First-principles data

10H-SiC (space group No. 156) (-1% uniaxial strain along [1-100]) was studied in GFN1-xTB (tight binding), where its V/N equals 11.2 A^3/atom. Experiment gives unstrained SiC (P3m1) a volume of 10.34 Å³/atom (diffraction).
monoclinic Ga₂InBAs₄ (space group No. 6) was studied in GFN1-xTB (tight binding), where its V/N equals 21.2 A^3/atom.
Within PBEsol, hexagonal TaAs (space group No. 187) is found to have a V/N of 17.1 A^3/atom.
Within r²SCAN+rVV10, 2H-WSe₂ (space group No. 194) (-1% biaxial strain in the (0001) plane) is found to have a V/N of 20.3 A^3/atom. When unstrained WSe2 (P63/mmc) is measured, the volume is 20.15 Å³/atom (diffraction).
Within vdW-DF-cx, MgGe3Zn2O6 (space group P3m1) is found to have a V/N of 14.3 A^3/atom.
Within PBE+U, hexagonal NaNiAs₃O₉ (space group No. 188) is found to have a V/N of 14.9 A^3/atom.
orthorhombic Pd₂Si (space group No. 58) (at 5 GPa) was studied in r2SCAN, where its V/N equals 14.5 A^3/atom. Measurements on Pd2Si (P-62m) at ambient pressure find a volume of 13.94 Å³/atom (diffraction).
orthorhombic YNbO₄ (space group No. 44) was studied in SevenNet-0 (machine-learned potential), where its V/N equals 22.8 A^3/atom. In the lab, YNbO4 (C2/c) shows a volume of 12.36 Å³/atom (diffraction).
Within PET-OMat-S (machine-learned potential), cubic Ga₄As₃N (space group No. 215) is found to have a V/N of 20.2 A^3/atom.
Within PBE, orthorhombic RuCo₂Ni (space group No. 25) is found to have a V/N of 11.7 A^3/atom.
MoSSe (space group P-3m1) was studied in PET-OMAD-S+D3(BJ) (machine-learned potential), where its V/N equals 17.5 A^3/atom.
tetragonal KCdSb (space group No. 129) (-2% biaxial strain in the (001) plane) was studied in LDA, where its V/N equals 28.8 A^3/atom.
monoclinic CdZn₂SeTe₂ (space group No. 8) (-1.2% biaxial strain in the (010) plane) was studied in PET-OMat-S (machine-learned potential), where its V/N equals 29.1 A^3/atom.
TiW (space group R3) was studied in EAM (force field), where its V/N equals 17.3 A^3/atom.
Within r2SCAN, ZrTiO4 (space group Pmmm) (+2% uniaxial strain along [001]) is found to have a V/N of 11.9 A^3/atom.
Within PET-MAD-S 1.6 (machine-learned potential), simple cubic Bi is found to have a V/N of 34.5 A^3/atom. Experiment gives Bi (R-3m) a volume of 34.99 Å³/atom (4 K, diffraction).
Within PET-OMat-S (machine-learned potential), delafossite CuAlO₂ (space group No. 166) is found to have a V/N of 10.2 A^3/atom. In experiments on it, the volume is 10.04 Å³/atom (diffraction).
orthorhombic Zr₂TaNb₂N₅ (space group No. 44) was studied in r2SCAN, where its V/N equals 11.2 A^3/atom.
tetragonal WTiO₄ (space group No. 119) was studied in PBE, where its V/N equals 11.2 A^3/atom.
Within r2SCAN, NaCuAs (space group P63/mmc) is found to have a V/N of 20.5 A^3/atom.
trigonal Mg₅HgS₃Te₃ (space group No. 156) was studied in LDA, where its V/N equals 27.7 A^3/atom.
Within r2SCAN, rhombohedral Ge₁₃Si (space group No. 160) (-3% biaxial strain in the (10-10) plane) is found to have a V/N of 21.6 A^3/atom.
tetragonal ordered Sn₀.₅Ge₀.₅O (space group No. 129) was studied in LDA, where its V/N equals 14.8 A^3/atom.
orthorhombic Si₂GeO₆ (space group No. 21) (+2.4% biaxial strain in the (100) plane) was studied in PBEsol, where its V/N equals 15.2 A^3/atom.
tetragonal ordered Sn₀.₇₅Si₀.₂₅ (space group No. 115) (+0.8% uniaxial strain along [110]) was studied in PBEsol+D3(BJ), where its V/N equals 30.4 A^3/atom.
monoclinic ZnSeCl (space group No. 11) was studied in PBE+D3(BJ), where its V/N equals 21.8 A^3/atom.
orthorhombic Ga₂AlBN₄ (space group No. 25) was studied in r²SCAN+D3(BJ), where its V/N equals 12.0 A^3/atom.
Within PBEsol, orthorhombic FePtNi₂ (space group No. 65) is found to have a V/N of 12.0 A^3/atom.
trigonal Zr₄SSe₆Te (space group No. 156) (-0.5% biaxial strain in the (0001) plane) was studied in GFN1-xTB (tight binding) (remark: doubtful: it relaxed to a cell whose proportions differ from the given one's by over 8%), where its V/N equals 24.2 A^3/atom.
trigonal Al₆NAs₅ (space group No. 156) was studied in PET-OMat-S (machine-learned potential), where its V/N equals 21.3 A^3/atom.
Within MACE-MPA-0 (machine-learned potential), InTaSe4 (space group Cmmm) is found to have a V/N of 26.4 A^3/atom.
hexagonal ordered Si₀.₅Ge₀.₅ (space group No. 194) was studied in PBE, where its V/N equals 18.4 A^3/atom.